DFT (r2SCAN) run on Cd5OTe4 (I-4m2) finished: formation enthalpy = -0.6 eV/atom
rVV10 run on TaNb2S2Se4 (P3m1) finished: compression modulus = 44 GPa
GW (G0W0 from r2SCAN) run on Ag2GeCdCl6 (R3) finished: theoretical smallest valence-to-conduction band gap at the same k-point = 4.444 eV
MACE-MPA-0 (machine-learned potential) run on SiSn (P-6m2), (0001) plane strained biaxially by +0.8% finished: energy difference ΔE with respect to the unstrained lattice = 1.224 meV atom⁻¹, average in-plane stress (tensile positive) = 0.871 GPa
DFT (PBEsol) run on Th4N4BrF3 (I4mm) finished: electron band mass = 0.88 mₑ
DFT (PBEsol) run on CsZnAs (P4/nmm) finished: compression modulus = 18 GPa
DFT (r2SCAN) run on Cd2BeSSe2 (P3m1) finished: lowest optical phonon frequency at Γ (imaginary shown as negative) = 30.76 1/cm
PET-OMAD-S (machine-learned potential) run on LiNb3O8 (Cm), at 4 GPa finished: volume per atom = 13 Å³ per atom [experiment: LiNb3O8 (P21/c) at ambient pressure: volume 11.40 Å³/atom (diffraction)]